Experimentally, LiBa4Ta3O12 (P63mc) has a = 5.802, c = 19.085 Å (diffraction). RPBE gives 8H hexagonal perovskite LiBa4Ta3O12 a unit-cell edge length a of 5.899 Å and a lattice parameter c of 19.512 Å. When MoC (phase not stated) is measured, the formation enthalpy is -28.5 kJ/mol, or -0.148 eV/atom (298.15 K). DFT (PBEsol) predicts that γ'-molybdenum monocarbide has a heat of formation of 0.0 eV atom⁻¹. Measurements on KMnF3 (Pm-3m) find a C44 of 25.6 GPa (perovskite, single crystal, 298 K, Brillouin light scattering). HSE06+D3 gives cubic potassium trifluoromanganate an elastic stiffness coefficient c33 of 130 GPa, an elastic stiffness coefficient c44 of 25.7 GPa and an elastic stiffness coefficient c66 of 25.7 GPa. rev-vdW-DF2 gives calcium magnesium orthosilicate olivine a theoretical E_gap of 4.7 eV. DFT (PBEsol) predicts that K3SbS4 in Cmc21 (remark: the highest of several in any direction) has an ωLO(Γ) of 378 cm^-1. r2SCANh gives CoNb2O6 in Pbcn a theoretical minimum direct energy gap of 3.03 eV. Experimentally, KI (Fm-3m) has a formation enthalpy of -327.7 kJ/mol (298 K, thermochemical tables). revPBE gives rock-salt potassium iodide a heat of formation of -1.5 eV atom⁻¹. In experiments on Os (P63/mmc), the C33 is 819.9 GPa (single crystal, 300 K), the C44 is 259.2 GPa (single crystal, 300 K) and the C66 is 268 GPa (single crystal). DFT (r2SCAN) predicts that hcp osmium has an elastic stiffness coefficient c33 of 889 GPa, an elastic stiffness coefficient c44 of 274 GPa and an elastic stiffness coefficient c66 of 273 GPa. Measurements on TiS2 (P-3m1) find a volume of 18.96 Å³/atom (diffraction). HSEsol gives 1T-TiS2 in P-3m1 a volume of 19 A^3/atom. Experimentally, Li4GeS4 (Pnma) has a band gap of 4.13 eV (orthorhombic). hybrid DFT (HSE06) gives Li4GeS4 in Pnma (on the r2SCAN structure) a theoretical E_gap of 3.6 eV. In experiments on V3Si (Pm-3n), the C44 is 81 GPa (300 K). vdW-DF-cx predicts that A15 V3Si in Pm-3n has an elastic stiffness coefficient c33 of 246 GPa, an elastic stiffness coefficient c44 of 70.6 GPa and an elastic stiffness coefficient c66 of 70.6 GPa. When Rh (Fm-3m) is measured, the bulk modulus is 270 GPa (fcc). optB88-vdW gives Rh in Fm-3m a bulk elastic modulus of 259 GPa. B3LYP gives pyrite-type platinum diantimonide a bulk elastic modulus of 97 GPa. As measured, SrMgF4 (P21) has a volume of 13.20 Å³/atom (150 K, diffraction). revPBE gives SrMgF4 in P21 a volume of 15 A^3/atom. As measured, Y3Al5O12 (Ia-3d) has a C44 of 115.1 GPa (garnet, single crystal, 300 K). hybrid DFT (HSE06) gives YAG (yttrium aluminium garnet) an elastic stiffness coefficient c33 of 333 GPa, an elastic stiffness coefficient c44 of 115 GPa and an elastic stiffness coefficient c66 of 115 GPa. In the lab, Cs2HgSn3Se8 (P212121) shows a band gap of 1.96 eV (orthorhombic). HSE06+D3 gives cesium mercury tin selenide (Cs2HgSn3Se8) in P2_12_12_1, orthorhombic a theoretical E_gap of 1.9 eV.